DFT results

Q: What does r2SCAN give for BaLa2Fe2O7 (I4/mmm)?
A: The net moment is 0.0 μB/atom.

Task: estimate the a model fitted to full electron-phonon transport (PBEsol, on bands fitted to HSE06's) result for chalcopyrite LiInSe2.
Answer: best power factor with electrons, as a mean over directions, by a model fitted to full matrix elements 4.2 μW/(cm K²)

Task: estimate the r2SCAN result for glaserite-type Rb1.5Na0.5RuO4.
Answer: density 4.03 g/cm³, energy above competing phases 2 meV/atom and cohesive energy 4.22 eV/atom

Q: What does r²SCAN+rVV10 give for a (100)-oriented surface of EuDyCuS3 (Pnma)?
A: The surface energy is 0.9 J/m2.

Q: What does r2SCAN give for CuPdS2 (C2/m)?
A: The shear modulus is 22 GPa and the Young's modulus is 58 GPa.

Q: What does HSE06, on the structure from r²SCANh give for La3AgO6 (P2/m)?
A: The electronic permittivity in HSE06 is 4.70.

Task: estimate the r2SCAN result for a (211)-oriented surface of PaSc3Os4 (P4/mmm).
Answer: surface energy 2.3 J/m2

Q: What does r²SCAN+rVV10 give for YSc2Te (Cmcm)?
A: The bulk modulus is 68 GPa.

Q: What does r2SCAN give for a (0001)-oriented surface of kappa-phase Zr9Mo4B?
A: The work function is 3.3 eV.

Task: estimate the anisotropic Eliashberg theory in PBEsol result for Zr4AlGe (I422).
Answer: superconducting temperature by anisotropic Eliashberg theory 0.3 K

Q: What does r2SCAN give for a (110)-oriented surface of La2ZnSb4 (P-4m2)?
A: The work function is 4.0 eV.

Q: What does r2SCAN give for Cu2CdSiTeS3 (Pmn21)?
A: The shear modulus is 27 GPa and the Young's modulus is 71 GPa.

Task: estimate the Meep, on r²SCAN result for PrRh2H7 (Cmmm).
Answer: wire-grid extinction ratio at 365 nm 17.2 dB and wire-grid transmittance at 365 nm 66 %

Q: What does HSE06 give for MgVO3 (Cmcm)?
A: The calculated least direct gap is 4.24 eV.

Experiment gives LiTi2O4 (Fd-3m) a volume of 10.55 Å³/atom (diffraction).
Task: estimate the r2SCAN result for LiTi2O4 (C2/m).
Answer: volume 11 Å³/atom

Q: What does HSE06 give for Pb2MgUO6 (P21/c)?
A: The calculated least direct gap is 2.81 eV and the calculated band gap with spin-orbit coupling is 2.54 eV.

Task: estimate the r2SCAN result for TbFe2B2 (I4/mmm).
Answer: volume 12 Å³/atom

Task: estimate the r2SCAN result for RbGe3As3 (Pnma).
Answer: density 4.52 g/cm³, energy above competing phases -9 meV/atom and cohesive energy 3.26 eV/atom

Q: What does r2SCAN give for MgGa2SnN4 (I-42m)?
A: The volume is 13 Å³/atom.

Task: estimate the r2SCAN result for CsTlCaO3 (C2/c).
Answer: bulk modulus 74 GPa

Task: estimate the r²SCAN with the gap of HSE06, with independent particles result for orthorhombic perovskite CaCrO3.
Answer: film's extinction coefficient k at 248 nm 0.94 and film's refractive index n at 248 nm 2.63

Q: What does r²SCAN, from the Fermi surface give for MoB3 (R-3m)?
A: The mean plasma frequency is 2.97 eV.

Task: estimate the rev-vdW-DF2 result for Cu2ZrTe3 (C2/m).
Answer: calculated band gap 0.0 eV

Q: What does r²SCAN+rVV10 give for a (001)-oriented surface of GaCrSe3 (Pnma)?
A: The ionization energy is 5.6 eV.

Q: What does the Bethe-Salpeter equation for an X-ray absorption spectrum (on r²SCAN's bands) give for ZrNI (R-3m)?
A: The cross-section at the first peak of the N K edge by the Bethe-Salpeter equation is 2.08 Mb.

Q: What does r²SCAN+U give for Cu3NiO(PO4)2 (P21/c)?
A: The volume is 11 Å³/atom.

Task: estimate the r2SCAN result for Sc2Ni3Si (R-3m).
Answer: net moment 0.0 μB/atom

Q: What does HSE06 give for Rb2TiSi3O9 (P63/m)?
A: The calculated least direct gap is 5.10 eV and the calculated band gap with spin-orbit coupling is 5.10 eV.

Task: estimate the r2SCAN result for LiAgGeF6 (P-31c).
Answer: shear modulus 15 GPa and Young's modulus 41 GPa

Q: What does a learned potential, harmonic, on a structure that the potential relaxed and DFT didn't give for Pr3Pt8Ga3 (Immm)?
A: The lowest optical phonon at Γ (negative if imaginary) by a learned potential is 19 cm⁻¹, the highest phonon at Γ without the LO shift by a learned potential is 290 cm⁻¹, the lowest phonon among the waves that double the cell (negative if imaginary) by a learned potential is 8 cm⁻¹, the most imaginary phonon (negative, or 0 if there is none) by a learned potential is 0 cm⁻¹, the top of the phonon spectrum by a learned potential is 292 cm⁻¹ and the mean phonon frequency by a learned potential is 114 cm⁻¹.

As measured, La2ZrS5 (Pnma) has a volume of 21.71 Å³/atom (100 K, diffraction).
Task: estimate the r2SCAN result for La2ZrS5 (Pnma).
Answer: volume 22 Å³/atom

Task: estimate the Boltzmann equation in r²SCAN result for Y3Au3Sb4 (I-43d).
Answer: share of the lattice thermal conductivity that is tunnelling between modes at 300 K by the Boltzmann equation in r2SCAN 9.65 %, ratio of the best direction's lattice thermal conductivity to the worst's at 300 K by the Boltzmann equation in r2SCAN 1.00, lattice thermal conductivity in its worst direction at 300 K by the Boltzmann equation in r2SCAN 1.37 W/(m K), mean width of the phonons, as a share of their frequency, at 300 K by the Boltzmann equation in r2SCAN 1.74 % and mean lattice thermal conductivity in r2SCAN at 300 K 1.37 W/(m K)